{"formula": "monoclinic AlInN2", "sg": "Cm, No. 8", "case": "uniaxially strained by +3.6% along [010], zero transverse strain", "xc": "PBE", "electron effective mass [mₑ]": 0.14}
{"formula": "monoclinic AlIn3B2N6", "sg": "Cm, No. 8", "case": "at a pressure of 10 GPa", "xc": "SCAN", "theoretical Eg [eV]": 1.0}
{"formula": "cubic Sn2LaNaO6", "sg": "Fm-3m, No. 225", "xc": "mBJ", "theoretical Eg [eV]": 3.0}
{"formula": "BiSbSeTe2", "case": "sheet", "xc": "rVV10", "harmonic average of the effective mass of holes over crystal directions [mₑ]": 0.329}
{"formula": "AgBiO3", "sg": "R-3", "case": "+3.6% uniaxial strain along [0001]", "xc": "PET-OMat-S (machine-learned potential)", "strain energy Es [meV per atom]": 3.341, "uniaxial stress (+ tensile, − compressive) [GPa]": 1.899}
{"formula": "orthorhombic TiZrO4", "sg": "Cmmm, No. 65", "xc": "r2SCAN", "theoretical Eg [eV]": 2.5, "experiment": "TiZrO4 (alloy, Pbcn): band gap = 3.65 eV (diffuse reflectance at room temperature)"}
{"formula": "rhombohedral Sb", "case": "under biaxial strain of -2.4% in the (0001) plane", "xc": "PBE+D3", "remark": "without LO-TO splitting", "highest optical phonon frequency at Γ [cm-1]": 147, "experiment": "unstrained Sb (A7 (Sb-I), R-3m): highest zone-centre phonon = 149.8 cm⁻¹ (300 K, Raman spectroscopy)"}
{"formula": "orthorhombic PbSi3C2Ge2", "sg": "Cmm2, No. 35", "case": "-1% strain applied along the [001] axis", "xc": "GFN1-xTB (tight binding)", "density of states within about 0.2 eV of the Fermi energy [states/eV per atom]": 0.257, "strain energy Es [meV per atom]": 0.694, "uniaxial stress (+ tensile, − compressive) [GPa]": -1.098}
{"formula": "monoclinic Ru2GeSi", "sg": "P2_1, No. 4", "case": "uniaxially strained by +1.5% along [010], zero transverse strain", "xc": "PBE", "strain energy Es [meV per atom]": 2.479, "uniaxial stress (+ tensile, − compressive) [GPa]": 3.699}
{"formula": "tetragonal Al3CuCo", "sg": "I4mm, No. 107", "case": "under biaxial strain of -1% in the (001) plane", "xc": "PBE", "volume [Å^3/atom]": 13}
{"formula": "monoclinic BiBaO3", "sg": "C2/m, No. 12", "case": "under biaxial strain of +1% in the (001) plane", "xc": "PBEsol", "theoretical Eg [eV]": 0.0}
{"formula": "trigonal Hg2AsCl", "sg": "P3m1, No. 156", "case": "lattice fixed to that of Cd2AsCl", "xc": "PBE+D3(BJ)", "density of states within about 0.2 eV of the Fermi energy [states/eV per atom]": 0.174}
{"formula": "NaCl-type CaSe", "xc": "HSE06", "theoretical minimum direct energy gap [eV]": 4.142, "experiment": "smallest direct gap = 4.9 eV (at an unstated temperature)"}
{"formula": "rhombohedral TiMgO3", "sg": "R-3, No. 148", "case": "lattice fixed to that of MgSnO3", "xc": "revPBE", "remark": "doubtful", "harmonic average of the effective mass of holes over crystal directions [mₑ]": 2.610}
{"formula": "tetragonal TaHfSi2", "sg": "P4/mmm, No. 123", "xc": "r2SCAN", "density [g/cm³]": 9.659, "average distance from each atom to its closest neighbor [angstrom]": 2.609, "a-axis lattice constant [angstrom]": 3.700, "length of lattice vector c [angstrom]": 5.218, "average Si-site bond length (6 nearest neighbors) [angstrom]": 2.614}
{"formula": "orthorhombic NiGe2", "sg": "Cmce, No. 64", "case": "under biaxial strain of -1% in the (001) plane", "xc": "vdW-DF-cx", "remark": "doubtful", "strain energy Es [meV per atom]": 2.713}
{"formula": "cubic Cd3Pd", "sg": "Pm-3m, No. 221", "xc": "MACE-MPA-0 (machine-learned potential)", "lowest zone-centre optic mode frequency (negative when imaginary) [cm-1]": 83.12}
{"formula": "hexagonal ReMoSe4", "sg": "P-6m2, No. 187", "case": "at a pressure of 3 GPa", "xc": "PBE+D3(BJ)", "volumetric change [%]": -4.644}
{"formula": "tetragonal Sn2SiGeO8", "sg": "I-4, No. 82", "xc": "rigid-ion Morse (force field)", "volume [Å^3/atom]": 10}
{"formula": "Si2GeN4", "sg": "P21/m", "case": "-1% uniaxial strain along [100]", "xc": "HSE06@PBE", "theoretical Eg [eV]": 5.4}
{"formula": "TaMoS2Se2", "sg": "P3m1", "xc": "PET-OMat-S (machine-learned potential)", "remark": "doubtful: it includes the strain energy of another functional's geometry", "heat of formation [eV per atom]": -0.8}
{"formula": "zinc-blende AlSb", "case": "-3% strain applied along the [111] axis", "xc": "HSE06@PBE", "theoretical minimum direct energy gap [eV]": 1.830, "experiment": "unstrained AlSb (zincblende, F-43m): smallest direct gap = 2.3 eV (295 K, critical point E0, electroreflectance)"}
{"formula": "CdCl2", "case": "2D form", "xc": "HSE06@PBE", "CBM depth below vacuum [eV]": 3.8}
{"formula": "PbGeSSe", "sg": "Pmc21", "xc": "PW91", "harmonic average of the effective mass of holes over crystal directions [mₑ]": 0.479}
{"formula": "MoS2", "case": "2D form, biaxial strain ε∥ = -1.2%", "xc": "PBE", "lowest zone-centre optic mode frequency (negative when imaginary) [cm-1]": 279.7}
{"formula": "rhombohedral HgRh2Ag4Si", "sg": "R3m, No. 160", "xc": "PBEsol", "density of states within about 0.2 eV of the Fermi energy [states/eV per atom]": 0.506}
{"formula": "zinc-blende GaP", "xc": "PBEsol+D3", "volume [Å^3/atom]": 20, "experiment": "volume = 20.24 Å³/atom (diffraction)"}
{"formula": "MnCo2Pd5", "sg": "Pm", "xc": "MACE-MPA-0 (machine-learned potential)", "heat of formation [eV per atom]": 0.0}
{"formula": "monoclinic Hf4S5Se3", "sg": "Cm, No. 8", "xc": "MACE-MPA-0 (machine-learned potential)", "heat of formation [eV per atom]": -1.5}
{"formula": "antiperovskite Co3MgC", "xc": "PBE", "remark": "doubtful", "density of states within about 0.2 eV of the Fermi energy [states/eV per atom]": 0.636, "spin polarization around the Fermi energy [%]": -58.12}
{"formula": "tetragonal Ti2CaBaO6", "sg": "P4/mmm, No. 123", "case": "+0.8% strain applied along the [110] axis", "xc": "r2SCAN", "theoretical Eg [eV]": 2.2}
{"formula": "monoclinic GaAlIn2O6", "sg": "Cm, No. 8", "case": "under biaxial strain of -4.5% in the (100) plane", "xc": "SevenNet-0 (machine-learned potential)", "strain energy Es [meV per atom]": 38.50, "average in-plane stress (tensile positive) [GPa]": -11.18}